BaCu₂Sb₄ (Fddd)
functional: r2SCAN+rVV10
volume: 28 Å³/atom

Ca3AgSn3 (C2/m)
functional: r²SCAN
volume: 28 Å³/atom

ZnBeS₂ (I4̄2d)
functional: r2SCAN+rVV10
volume: 17 Å³/atom

Os₂N (P6₃/mmc)
functional: r²SCAN
volume: 11 Å³/atom

PrAu3In2 (P63/mmc)
functional: GGA-PBEsol
volume: 21 Å³/atom

Ba₂GaPSe₂ (Pnma)
functional: r²SCAN
volume: 29 Å³/atom

Zn6Sn3P8 (P-4m2)
functional: r²SCAN
volume: 21 Å³/atom

hexagonal WO₃ (P6₃/mcm)
functional: r²SCAN
volume: 15 Å³/atom
measured: WO3 (P21/c): volume = 13.24 Å³/atom (diffraction)

NaNbO₂F₂ (P2₁)
functional: r2SCANh
volume: 13 Å³/atom

Y₂MoO₆ (P2/c)
functional: r2SCAN+U
volume: 12 Å³/atom
measured: Y2MoO6 (C2/c): volume = 12.70 Å³/atom (diffraction)

BaPd5 (P6/mmm)
functional: r²SCAN
volume: 19 Å³/atom

Tm₃Os (Pnma)
functional: r²SCAN
volume: 25 Å³/atom

chalcopyrite BeSiAs₂
functional: r2SCAN+rVV10
volume: 19 Å³/atom

α-SnS
functional: r2SCAN+rVV10
volume: 25 Å³/atom
measured: volume = 24.54 Å³/atom (diffraction)

Sm3IrO7 (P212121)
functional: r²SCAN
volume: 14 Å³/atom

Th5As4Se (I4/m)
functional: GGA-PBEsol
volume: 26 Å³/atom

Sc₄O₃N (Pm3̄m)
functional: r²SCAN
volume: 11 Å³/atom

Cs₂KCrF₆ (Fm3̄m)
functional: r²SCAN
volume: 18 Å³/atom
measured: volume = 18.25 Å³/atom (diffraction)

PtTe₃ (Ia3̄d)
functional: r2SCAN+rVV10
volume: 26 Å³/atom

HgSiF6 (R-3)
functional: r²SCAN
volume: 12 Å³/atom

HgGaF₅ (C2/c)
functional: r²SCAN
volume: 14 Å³/atom

Be₃P₂ (Ibam)
functional: r2SCANh
volume: 14 Å³/atom

NaY₂S₃ (P6₃/mmc)
functional: r²SCAN
volume: 22 Å³/atom

Li2CoMnV2(BO3)4 (P2)
functional: r²SCAN
volume: 9 Å³/atom

FeNi₂Zn (P4/mmm)
functional: r²SCAN
volume: 11 Å³/atom

TaNbMoSi₆ (C222)
functional: r²SCAN
volume: 14 Å³/atom

Na₂PdC₄ (C2/m)
functional: HSEsol
volume: 15 Å³/atom

Zn₁₆Zr₁₅TiN₃₂ (P1)
functional: r²SCAN
volume: 13 Å³/atom

Zr₃Nb₃O₃N₇ (Cm)
functional: SCAN
volume: 14 Å³/atom

PaMnC₂ (P4/nmm)
functional: r²SCAN
volume: 12 Å³/atom

LiBa₃CeMgCd₄As₇ (R3m)
functional: r²SCAN
volume: 27 Å³/atom

Li₂CuBN₂ (P4₂/mnm)
functional: r2SCAN+rVV10
volume: 10 Å³/atom